Computed values

At the DFT-PBEsol level, ScAlO3 perovskite in Pnma shows a calculated electronic band gap of 4.7 eV.
At the HSE06@PBE level, LiCaP in P-62m shows a calculated electronic band gap of 2.3 eV.
At the PBE+D3 level, SrPb in Cmcm shows a calculated electronic band gap of 0.0 eV.
At the GW (G0W0@PBE) level, SrTiO3 (strontium titanate) in P4mm shows a calculated electronic band gap of 3.4 eV. In the lab, SrTiO3 (cubic perovskite, Pm-3m) shows a band gap of 3.3 eV (indirect, approximate).
At the DFT-r2SCAN level, Ba2TiTaO6 in P4/mmm (biaxially strained by +2% in the (100) plane) shows a calculated electronic band gap of 0.0 eV.
At the DFT (LDA) level, CuZnO2 in P3m1 shows a calculated electronic band gap of 0.0 eV.
According to HSE06@PBE, InAlO3 in R32 (biaxially strained by +1% in the (0001) plane) has a calculated electronic band gap of 4.0 eV.
At the DFT-PBE level, Pb4SnS5 in R-3m (remark: doubtful: so small a gap may close between the k-points) shows a calculated electronic band gap of 0.1 eV. When Pb0.8Sn0.2S (alloy, Pnma) is measured, the band gap is 1.22 eV (295 K, diffuse reflectance).
At the DFT-PBEsol level, TaNbO5 in Pm shows a calculated electronic band gap of 1.8 eV.
According to HSE06@PBE, anatase hafnium oxide (biaxially strained by -0.5% in the (001) plane) has a calculated electronic band gap of 6.4 eV. When unstrained HfO2 (phase not stated) is measured, the band gap is 5.68 eV (approximate value).
At the DFT-PBE level, CdZnSSe in Pmm2 (under 1 GPa pressure) shows a calculated electronic band gap of 1.1 eV. In the lab, Cd0.5Zn0.5S0.5Se0.5 (wurtzite, P63mc) shows a band gap of 2.45 eV (film, 300 K, optical transmission).
According to DFT-r2SCAN, NaZnF3 in Pnma (+3% biaxial strain in the (001) plane) has a calculated electronic band gap of 4.5 eV.
According to PBE+D3(BJ), S in P3121 (at 1.5 GPa) has a calculated electronic band gap of 1.4 eV. Experiment gives S (Fddd) at ambient pressure a band gap of 2.65 eV (direct).
At the DFT (LDA) level, SiO2 in Pna21 (-2.25% uniaxial strain along [001]) shows a calculated electronic band gap of 5.5 eV. Measurements on unstrained SiO2 (quartz, P3121) find a band gap of 9.0 eV (approximate).
According to DFT-HSE06, Sb2Te3 (antimony telluride) in R-3m (uniaxially strained by +1.5% along [11-20], zero transverse strain) (remark: doubtful: the step to a band edge, which was taken from another method's bands, may not hold here) has a calculated electronic band gap of 0.0 eV. As measured, unstrained Sb2Te3 (tetradymite, R-3m) has a band gap of 0.3 eV (298 K).
According to DFT-PBE, LaYAl2O6 in P4/mmm has a calculated electronic band gap of 3.1 eV.
At the DFT-PBE level, Fe2CoPt in R3m shows a calculated electronic band gap of 0.0 eV.
According to DFT (LDA), NiAs-type chromium monotelluride (biaxially strained by -1% in the (0001) plane) has a calculated electronic band gap of 0.0 eV. As measured, unstrained CrTe (B8_1 (NiAs type), P63/mmc) has a band gap of 0 eV (metallic, no gap).
At the DFT-r2SCAN level, Ga4TeSeS2 in Amm2 (remark: doubtful: the gap is so narrow that the bands may be crossed or inverted) shows a calculated electronic band gap of 0.1 eV.
According to DFT-PBE, TlAlH4 in I4/mcm (biaxially strained by +1.5% in the (001) plane) has a calculated electronic band gap of 0.1 eV.
According to optB88-vdW, Ag6GaSb in Pmm2 (uniaxially strained by -2.25% along [100], zero transverse strain) has a calculated electronic band gap of 0.0 eV.
At the rVV10 level, WVS2Te2 in P3m1 (using the WMoS2Te2 cell parameters) shows a calculated electronic band gap of 0.0 eV.
According to LAK, WMoTe4 in P-3m1 (+1% uniaxial strain along [0001]) has a calculated electronic band gap of 0.8 eV.
At the revTPSS level, tetragonal perovskite lead titanate (biaxially strained by +0.5% in the (001) plane) shows a calculated electronic band gap of 1.7 eV.
According to DFT-r2SCAN, CsNbSe3 in Pm-3m has a calculated electronic band gap of 0.0 eV.
At the GLLB-SC level, In5Al3P7As in Cm (-3% biaxial strain in the (001) plane) shows a calculated electronic band gap of 2.3 eV.
According to PBE0@PBE, LaSi2TaO8 in I-4m2 has a calculated electronic band gap of 5.7 eV.
At the DFT-PBE level, hexagonal gadolinium oxide (uniaxially strained by +2.4% along [0001]) shows a calculated electronic band gap of 2.9 eV. When unstrained Gd2O3 (Ia-3) is measured, the band gap is 5.5 eV.
According to GW (G0W0@PBE), LiInPCl in R3m (at 8 GPa) has a calculated electronic band gap of 1.1 eV.
At the PBEsol0 level, InAl3P4 in Amm2 (on the lattice of InAl3As4) shows a calculated electronic band gap of 2.8 eV.
At the GW (G0W0@PBE) level, ordered W0.5Mo0.5Se2 in P-6m2 shows a calculated electronic band gap of 1.2 eV. Experimentally, W0.5Mo0.5Se2 (monolayer, P63/mmc) has an optical gap of 1.57 eV (monolayer, 300 K, photoluminescence).
At the HSE06@PBE level, GeSiN2O in P21 (+2.4% equibiaxial strain in (001), other strain components zero) shows a calculated electronic band gap of 4.9 eV.